Calculated properties

orthorhombic La3AlC3 (Pmma); r²SCAN+rVV10; modulus of rigidity (G): 34 GPa; Young's modulus of elasticity: 86 GPa
Mn13Ge2 (P-1); r²SCAN; modulus of rigidity (G): 43 GPa; Young's modulus of elasticity: 110 GPa
monoclinic MoCo23Rh24As24 (Pm); r²SCAN; modulus of rigidity (G): 56 GPa; Young's modulus of elasticity: 154 GPa
tetragonal CuGa2AsS2 (I-4m2); r²SCAN; modulus of rigidity (G): 41 GPa; Young's modulus of elasticity: 105 GPa
triclinic Sr7GaRu8F48 (P1); r²SCAN; modulus of rigidity (G): 15 GPa; Young's modulus of elasticity: 39 GPa
orthorhombic Sr2Ta2O7 (Cmc21); r²SCAN+rVV10; modulus of rigidity (G): 74 GPa; Young's modulus of elasticity: 184 GPa
tetragonal AgZnGaS3 (I-42d); r²SCAN+rVV10; modulus of rigidity (G): 25 GPa; Young's modulus of elasticity: 67 GPa
orthorhombic ThSnGe (Cmcm); r²SCAN+rVV10; modulus of rigidity (G): 51 GPa; Young's modulus of elasticity: 128 GPa
tetragonal KMgBi (P4/nmm); r²SCAN; modulus of rigidity (G): 14 GPa; Young's modulus of elasticity: 36 GPa
CdPtRh2O6 (Cmmm); r²SCAN; modulus of rigidity (G): 74 GPa; Young's modulus of elasticity: 198 GPa
orthorhombic Sc2CoSn6 (Cmmm); r²SCAN; modulus of rigidity (G): 43 GPa; Young's modulus of elasticity: 109 GPa
tetragonal HfTi4N4 (I4/m); GGA-PBEsol; modulus of rigidity (G): 145 GPa; Young's modulus of elasticity: 365 GPa
Ni3S8 (R-3); r²SCAN+rVV10; modulus of rigidity (G): 57 GPa; Young's modulus of elasticity: 138 GPa
monoclinic BaGaBi2 (C2/c); r²SCAN+rVV10; modulus of rigidity (G): 16 GPa; Young's modulus of elasticity: 42 GPa
cubic Zn3BeTe4 (P-43m); r²SCAN; modulus of rigidity (G): 28 GPa; Young's modulus of elasticity: 72 GPa
monoclinic Nb3Rh7 (C2/m); r²SCAN+rVV10; modulus of rigidity (G): 128 GPa; Young's modulus of elasticity: 331 GPa
orthorhombic Mn3Co3Ga2 (Pmmm); r²SCAN; modulus of rigidity (G): 58 GPa; Young's modulus of elasticity: 147 GPa
triclinic Ni2Pd13 (P-1); r²SCAN; modulus of rigidity (G): 58 GPa; Young's modulus of elasticity: 156 GPa
Ta6W3Re (P21/m); r²SCAN; modulus of rigidity (G): 75 GPa; Young's modulus of elasticity: 206 GPa
tetragonal HfNbO4 (I41md); r²SCAN+rVV10; modulus of rigidity (G): 83 GPa; Young's modulus of elasticity: 224 GPa
CaFe2O4 (Fd-3m); r²SCAN+U; modulus of rigidity (G): 39 GPa; Young's modulus of elasticity: 108 GPa
monoclinic In2S5 (C2/m); r²SCAN+rVV10; modulus of rigidity (G): 13 GPa; Young's modulus of elasticity: 32 GPa
tetragonal TmPO4 (I41/amd); r²SCAN; modulus of rigidity (G): 76 GPa; Young's modulus of elasticity: 198 GPa; vs lab value: Young's modulus 162 GPa (polycrystal, 98% dense)
monoclinic In2Se5 (C2/m); r²SCAN+rVV10; modulus of rigidity (G): 13 GPa; Young's modulus of elasticity: 33 GPa
monoclinic Nb2Te (C2/m); r²SCAN+D4; modulus of rigidity (G): 26 GPa; Young's modulus of elasticity: 66 GPa
tetragonal Ba3Rh2Zn7 (I4/mmm); r²SCAN; modulus of rigidity (G): 16 GPa; Young's modulus of elasticity: 42 GPa
orthorhombic Y3BiO7 (Cmcm); r²SCAN; modulus of rigidity (G): 83 GPa; Young's modulus of elasticity: 212 GPa
cubic Ti7WN8 (Fm-3m); r²SCAN+rVV10; modulus of rigidity (G): 196 GPa; Young's modulus of elasticity: 487 GPa
K3Ta(O2)4 (I-42m); GGA-PBEsol; modulus of rigidity (G): 16 GPa; Young's modulus of elasticity: 41 GPa
Bi4Te5S (C2/m); r²SCAN+rVV10; modulus of rigidity (G): 18 GPa; Young's modulus of elasticity: 45 GPa
tetragonal SrSmAlO4 (I4mm); r²SCAN; modulus of rigidity (G): 104 GPa; Young's modulus of elasticity: 259 GPa
monoclinic In2Te2Se (Cc); r²SCAN+rVV10; modulus of rigidity (G): 13 GPa; Young's modulus of elasticity: 32 GPa